Na3Co(CO3)(PO4) (P21/m): theory against experiment

Volume: expt.: 11.65 Å³/atom (300 K, diffraction) | calculated: r²SCAN+U 11.52 Å³/atom